Calculated properties

PET-OMat-S (machine-learned potential) predicts that In2GaSbAs2 in No. 8 has a GH of 25.44 GPa, a Young's modulus E in the Hill approximation of 64.53 GPa, a Poisson's ratio (Voigt–Reuss–Hill average) of 0.268, a Vickers hardness (empirical model) of 3.841 GPa, an aggregate compressional wave velocity VP of 3.886 km/s and a polycrystalline transverse sound velocity of 2.186 km/s.
Experiment gives Ge (Fd-3m) a shear modulus of 53 GPa, a Young's modulus of 136 GPa (diamond, isotropic polycrystal average), a C11 of 126 GPa (cubic, single crystal), a C12 of 48.3 GPa (single crystal, 298 K, adiabatic), a C44 of 67 GPa (cubic, single crystal, 298 K, adiabatic) and a Poisson's ratio of 0.279. PBEsol gives diamond-cubic Ge in Fd-3m a GH of 45.83 GPa, a Young's modulus E in the Hill approximation of 112.0 GPa, an elastic modulus C11 of 112.7 GPa, an elastic modulus C12 of 44.46 GPa, an elastic modulus C44 of 55.84 GPa and a Poisson's ratio (Voigt–Reuss–Hill average) of 0.222.
PBEsol predicts that BeCd2Te3 in No. 156 has a GH of 17.19 GPa, a Young's modulus E in the Hill approximation of 45.74 GPa, an elastic modulus C11 of 65.93 GPa, an elastic modulus C12 of 30.69 GPa and an elastic modulus C13 of 31.29 GPa.
In experiments on NbP (I41md), the C11 is 350 GPa (tetragonal non-centrosymmetric, single crystal, 77 K, ultrasound pulse-echo) and the C33 is 270 GPa (tetragonal non-centrosymmetric, single crystal, 77 K, ultrasound pulse-echo). AM05 gives niobium phosphide (NbP) in No. 109 a GH of 113.8 GPa, a Young's modulus E in the Hill approximation of 288.3 GPa, an elastic modulus C11 of 349.5 GPa, an elastic modulus C12 of 168.8 GPa, an elastic modulus C13 of 137.2 GPa and an elastic modulus C33 of 280.8 GPa.